Calculated properties

At the PW91 level, neutral V_B in cubic BP (54-site supercell) (remark: doubtful) shows a total magnetic moment per cell of 0.141 Bohr magnetons and a maximum local spin moment of 0.023 Bohr magnetons.

According to LAK, the (001) surface of monoclinic HfO2 in P21/c (10.3 Å film) has an IP of 7.50 eV.

According to PBEsol, the (11-20) facet of ordered HgS0.5Se0.5 in P3m1 (film 8.7 angstroms in thickness) (remark: doubtful: it includes the strain energy of another functional's geometry) has a surface energy per unit area of 0.16 J/m^2.

At the PBEsol level, an isolated sheet of NbSe2 in P63/mmc (2 ML) shows a work function φ of 5.60 eV. Experiment gives NbSe2 (P63/mmc) a work function of 5.9 eV.

At the ADP (force field) level, the (001) facet of fcc Ni (film 7.0 angstroms in thickness) shows a surface energy per unit area of 2.17 J/m^2. Measurements on Ni (Fm-3m) find a mean surface energy of 1.81 J/m² (at the melting point).

According to PBEsol, N_O (1-fold site) in PbVO3 in P4mm (1 out of 18) has a ΔE_sub of 2.48 eV.

At the PBEsol level, MoRu in P-6m2 shows a lattice constant a of 2.740 Å, a c-axis lattice parameter of 4.404 Å, a density ρ of 11.43 g/cm³, a nearest-neighbor distance averaged over all atoms of 2.711 Å and a smallest interatomic separation of 2.711 Å.

At the PBE+D3 level, a sheet of SnSSe in P3m1 (4 layers) (remark: doubtful) shows an IP of 6.49 eV.

According to PBE, neutral V_Si (site 5 of 5) in ordered Ge0.5Si2.5C in Pmm2 (32-site supercell) has a density of states within about 0.4 eV of the Fermi energy of 0.177 states/eV per atom.

According to PBEsol, Ge_Al (site 1 of 3) in ordered In0.25Al0.75N in P3m1 (1 out of 12) has a lattice constant a of 3.204 Å, a c-axis lattice parameter of 10.55 Å, an average nearest-neighbor distance at the 4-coordinate dopant site of 1.913 Å and a relative variation of the volume per atom of 0.743 %.

At the PBEsol level, TiWAl3Sn in Fdd2 shows a density ρ of 6.208 g/cm³, a nearest-neighbor distance averaged over all atoms of 2.672 Å, a lattice constant a of 5.499 Å, a cell length b of 9.383 Å, a c-axis lattice parameter of 17.89 Å and an avg. distance from Sn to its 15 NNs of 3.279 Å.

According to PET-OMat-S (machine-learned potential), L11 NiCu has a mean atomic volume of 11.2 A^3/atom.

According to rigid-ion Morse (force field), BaSrTiSnO6 in I-4 (remark: doubtful) has a mean atomic volume of 13.1 A^3/atom.

According to PBEsol, neutral V_In (next to 4 As) in Al3In2As3Sb2 in Cm (30-site supercell) has an average displacement of first-nearest-neighbor atoms away from the defect site of -0.335 Å and a largest displacement of a host atom of 0.425 Å.

At the r2SCAN level, Sb_Se in MoSeTe in P63mc (+1% biaxial strain in the (0001) plane, 1/8 doping) (remark: doubtful: it includes the strain energy of another functional's geometry) shows a ΔE_sub of 2.12 eV.

At the rSCAN level, the (110) facet of cubic InN (film 14.3 angstroms in thickness) shows an IP of 5.45 eV.

According to PBE, an isolated sheet of Sb8PTe11 has a calculated largest energy gap near the Fermi level of 0.745 eV and a calculated E_gap (HOMO-LUMO) of 0.000 eV.

At the PET-OMat-S (machine-learned potential) level, AgAl in R-3m shows a mean atomic volume of 16.9 A^3/atom.

At the rev-vdW-DF2 level, the (010) facet of Ti3CN2 in Cmmm (film 12.7 angstroms in thickness) (remark: doubtful: it includes the strain energy of another functional's geometry) shows a surface energy per unit area of 1.84 J/m^2.

At the revTPSS level, the (100) surface of PbBr2 in P42/mnm (17.6 Å film) shows a conduction band minimum below the vacuum level of 3.85 eV.

According to PBEsol, Pb2GeSn in R3m has a density of states within about 0.4 eV of the Fermi energy of 0.223 states/eV per atom.

According to PBE, Mg substituting for Ga (next to 1 As and 3 Sb) in Ga2AlAs2Sb in P3m1 (1 in 8) (remark: doubtful) has a ΔE_sub of 0.33 eV.

At the optB88-vdW level, neutral V_N (site 1 of 2) in beta-Si3N4 (28-site supercell) shows a total magnetic moment per cell of 0.999 Bohr magnetons and a maximum local spin moment of 0.104 Bohr magnetons.

At the PBE0 level, Ni3SO6 in R3 (remark: not the ground state) shows a calculated largest energy gap near the Fermi level of 3.769 eV, a calculated E_gap (HOMO-LUMO) of 3.769 eV and a maximum local spin moment of 1.710 Bohr magnetons.

At the PBEsol level, TiTaAl4 in Imma shows a density of states within about 0.4 eV of the Fermi energy of 0.474 states/eV per atom.

According to PBEsol, PrPt4In in F-43m has a maximum local spin moment of 1.824 Bohr magnetons, a density of states within about 0.4 eV of the Fermi energy of 1.403 states/eV per atom and a near-EF spin polarization of 68.18 %.

According to PBE, neutral V_Ge (next to 4 Ge) in SnGe4C in P3m1 (24-site supercell) has an average displacement of first-nearest-neighbor atoms away from the defect site of -0.609 Å and a largest displacement of a host atom of 1.923 Å.

According to PBEsol, the (001) facet of rock-salt TiN in Fm-3m (film 6.3 angstroms in thickness) has a density of states within about 0.2 eV of the Fermi energy of 0.388 states/eV per atom.

According to PW91, O3-NaRuO2 has a total magnetic moment per atom of 0.25 Bohr magnetons per atom.

According to optB86b-vdW, the (110) facet of B2 ScCu in Pm-3m (film 13.8 angstroms in thickness) has a density of states within about 0.2 eV of the Fermi energy of 0.891 states/eV per atom.

According to PBE, Y2Sc3Al3N8 in Pmm2 has an orientationally averaged effective hole mass (harmonic average) of 0.392 m₀ and a maximum zone-centre phonon frequency ω_max of the modelled cell of 705.8 1/cm.

According to PET-OMat-S (machine-learned potential), neutral Li_i in BaSrIn4As4 in P-3m1 (30-atom supercell, referenced to the pure elements) has a defect formation enthalpy ΔHf of -0.18 eV.